DFT results

Within PBE, a (1 1 0) slab of ordered Sc₀.₆In₀.₂Al₀.₂N in I4mm (4.5 Å film) is found to have a CBM depth below vacuum of 3.08 eV.
Within PBEsol, Zr substituting for Sc in ScIn3N4 in Pm-3m (1 in 4) is found to have a substitution energy of 0.76 eV.
Within LDA, a (001) film of Nb3Au2 (about 8 Å thick) is found to have an average DOS within approximately ±0.2 eV of the Fermi level of 1.122 states/eV per atom.
Within Stillinger-Weber (force field), ordered Zn₀.₂₅Hg₀.₇₅Te in P4̄3m is found to have a volume per atom of 32.3 Å^3/atom.
Within PW91, a neutral lithium monovacancy (V(Li)) (next to 4 Li and 4 Sb) in lithium antimonide (Li₃Sb) in Fm3̄m (32-atom cell, Li-rich) (remark: doubtful) is found to have a formation energy of 1.04 eV.
Within PBEsol, a (1 1 0) slab of Ga₄CoTh in Cmcm (4.0 Å film) is found to have a WF of 3.92 eV.
A lead dopant on a bismuth site (Pb(Bi)) in rhombohedral bismuth ferrite (1 in 6) was studied in PBEsol, where its unit-cell parameter a equals 5.522 angstrom, its unit-cell parameter c equals 13.58 angstrom, its average of the 6 shortest interatomic distances from the doping site equals 2.533 angstrom and its ΔV_atom/V_atom equals -1.191 %.
A (112̄0) slab of Al₂YGe₂ in P3̄m1 (6.4 Å film) was studied in LDA (remark: doubtful: it includes the strain energy of another functional's geometry), where its surface energy γ equals 1.16 J/m².
Within HSE06@PBE, a (0 1 0) slab of sinoite (disilicon dinitride oxide) (11.1 Å film) is found to have a CBM depth below vacuum of 2.99 eV.
As measured, CuInSe2 (I-42d) has a volume of 24.26 Å³/atom (diffraction). chalcopyrite CuInSe2 in I-42d was studied in PET-OMat-S (machine-learned potential), where its volume per atom equals 25.4 Å^3/atom.
Within SevenNet-l3i5 (machine-learned potential), Ag4AlGa3O8 in R-3m is found to have a volume per atom of 12.2 Å^3/atom.
A neutral S interstitial in FeCr2S4 in Fd-3m (28-atom cell) was studied in PBEsol, where its maximum host-atom displacement equals 1.380 angstrom.
Within vdW-DF-cx, a 2D sheet of ScAuSSe in P3m1 (1 layer) (remark: doubtful: it includes the strain energy of another functional's geometry) is found to have a ΔHf of -0.86 eV per atom.
Within PBEsol, a (1 0 0) slab of Al₂GaP₃ in I4̄m2 (5.8 Å film) is found to have a surface energy γ of 1.02 J/m².
Within PET-MAD-S 1.6 (machine-learned potential), the (100) surface of Cu2GaBS4 in I-4 (10.2 Å film) is found to have a surface energy γ of 1.08 J/m².
Within HSE06@PBE, ordered W₀.₇₅Mo₀.₂₅S₁.₅Se₀.₅ in Cm is found to have a theoretical band-gap energy of 1.29 eV.
AlGa3P4 in P-43m was studied in PBE, where its ΔE_mix vs. F4̄3m GaP and F4̄3m AlP equals 2.525 meV per atom.
A (0 1 0) slab of ordered Ge₀.₅Si₀.₅O₂ in P2₁/c (8.7 Å film) was studied in MACE-MPA-0 (machine-learned potential), where its surface energy γ equals 0.95 J/m².
A (112̄0) slab of FeNi in P6̄m2 (3.7 Å film) was studied in PBEsol, where its mean nearest-neighbour distance equals 2.381 angstrom, its geometric slab thickness excluding atomic radii equals 2.392 angstrom and its min. internuclear distance equals 2.340 angstrom.
An iron dopant on a molybdenum site (Fe(Mo)) in 2H-molybdenum diselenide (1 in 8) was studied in PBEsol0, where its net μ_spin per cell equals 2 μB and its largest single-site spin moment (m_max) equals 3.060 μB.
In experiments on PbSe (Fm-3m), the electron affinity is 4.2 eV. A 2D sheet of lead selenide (PbSe) in Cmcm (2 layers) was studied in rev-vdW-DF2, where its CBM depth below vacuum equals 3.57 eV.
Within PET-OMat-S (machine-learned potential), a (112̄0) slab of Al₂Ni in P3̄m1 (7.0 Å film) is found to have a surface energy γ of 1.36 J/m².
Within RPBE, a sheet of AlFeP2S6 is found to have an ionization energy of 4.33 eV.
SnScGeSbSe₅ in P3m1 was studied in LDA, where its direction-averaged hole mass mh (harmonic mean) equals 0.506 m₀.
Within PET-MAD-S 1.6 (machine-learned potential), ZnBeS₂ in P4̄m2 is found to have a volume per atom of 16.9 Å^3/atom.
Pt in Fm-3m was studied in PBE (remark: doubtful), where its average DOS within approximately ±0.4 eV of the Fermi level equals 1.546 states/eV per atom.
A (1 0 0) slab of NiFe₂ in C2/m (6.1 Å film) was studied in PBE, where its average DOS within approximately ±0.2 eV of the Fermi level equals 0.829 states/eV per atom, its DOS spin polarization near EF equals -60.36 % and its largest single-site spin moment (m_max) equals 2.930 μB.
Within PBEsol, ordered In₁.₅Ga₀.₅O₃ in R32 is found to have a volume per atom of 12.0 Å^3/atom.
B2 MoTa was studied in PBEsol, where its average DOS within approximately ±0.4 eV of the Fermi level equals 0.675 states/eV per atom, its polarization-averaged intraband plasma energy equals 8.175 eV, its (ρλ)_avg over directions equals 6.658 10⁻¹⁶ Ω m² and its ΔE_mix vs. Im3̄m Mo and Im3̄m Ta equals -193.7 meV per atom.
In experiments on bulk SiO2 (P42/mnm), the optical gap is 8.75 eV (single crystal, 290 K, optical absorption threshold). A (0 0 1) slab of low cristobalite (silica) (8.6 Å film) was studied in HSE06@PBE, where its theoretical minimum vertical band gap equals 5.662 eV.
Within PBEsol, WTiTe₈ in P422 (remark: doubtful) is found to have a second-order elastic constant C44 of 9.78 GPa, a Poisson's ratio (Voigt–Reuss–Hill average) of 0.274, a polycrystalline longitudinal sound velocity of 3.073 km/s, a transverse wave speed cT in a polycrystalline solid of 1.716 km/s and a Debye temperature (elastic) of 187.2 K.
Within PBE+D3(BJ), Fe substituting for Mo in 2H-MoS2 in P63/mmc (1 in 8) is found to have a unit-cell parameter a of 3.148 angstrom, a unit-cell parameter c of 12.01 angstrom, an average of the 6 shortest interatomic distances from the doping site of 2.328 angstrom and a ΔV_atom/V_atom of -0.535 %.